Compound, Space group, Case, Theory, Remark, Result, measured
NbPtSi(110) surface, Pnma, film 9.8 angstroms in thickness, DFT-PBEsol, -, surface energy 2.49 J/m2, -
silicon diselenide, P2₁/c, -, r²SCAN+D3(BJ), -, lattice constant a 6.308 Å; lattice constant b 16.98 Å; lattice constant c 6.172 Å; β of the conventional cell 100.7 °, -
Au₃Al₂, Pnma, -, DFT (LDA), -, density of states within about 0.4 eV of the Fermi level 0.234 states/eV per atom, -
La₂Zn₇Ga, P-4m2, "neutral vacant Zn site (VZn) (site 4 of 5), simulation box of 30 atoms", DFT-PBEsol, -, density of states within about 0.4 eV of the Fermi level 0.645 states/eV per atom, -
MgSc₆Ir₅, C2/m, "substitutional Mn on the Ir site (MnIr) (site 1 of 3), site fraction 1/10", DFT-PBEsol, -, substitution energy 2.49 eV, -
K3NaZn2Sn2, Pm, "neutral K vacancy (site 2 of 3), 32-atom cell", B3LYP, "doubtful: the k-mesh, or the interpolation on it, may be too coarse", calculated widest gap near the Fermi level 0.499 eV; calculated gap between filled and empty levels 0.499 eV; net spin moment of the cell 1 μB, -
Mg₃ZnO₄(100) surface, P4/nmm, film 6.0 angstroms in thickness, DFT-HSE06, -, calculated band gap 2.76 eV, -
MgScNi(10-10) surface, P-62m, film 18.2 angstroms in thickness, DFT (LDA), -, density of states within about 0.2 eV of the Fermi level 0.860 states/eV per atom, -
tin arsenide(100) surface, I4mm, film 7.9 angstroms in thickness, DFT-r2SCAN, -, work function 4.67 eV, -
GdNi₂O₄, I4₁/a, "neutral antisite Ni on the Gd sublattice (NiGd), simulation box of 28 atoms", DFT-HSE06, -, net spin moment of the cell 28 μB; largest spin moment on one atom 6.953 μB, -
Mo3Re2S10, Cm, -, HSE06+D3(BJ), doubtful, calculated band gap 0.31 eV, -
LaAuGaAl2, -, "(100) film, about 9 Å thick ({100} on the underlying tetragonal axes), with Zn for the outermost Al", HSE12s, -, work function 3.75 eV, -
Ag2CdSiS4, Pmn21, "Bi substituting for Si, 1 in 4", DFT (LDA), -, net spin moment of the cell 0.926 μB; largest spin moment on one atom 0.185 μB, -
chalcopyrite MgSiAs2, I-42d, -, PBE0-1/3, -, calculated widest gap near the Fermi level 2.917 eV; calculated gap between filled and empty levels 2.917 eV, band gap 1.83 eV
LaTa₂Fe₃(110) surface, P4/mmm, film 6.4 angstroms in thickness, AM05, doubtful: it includes the strain energy of another functional's geometry, surface energy 2.21 J/m2, -
Sc₂PbZrO₆, Pmn2₁, "substitutional S on the O site (SO) (site 1 of 4), site fraction 1/24", DFT-HSE06, -, calculated widest gap near the Fermi level 3.787 eV; calculated gap between filled and empty levels 3.787 eV, -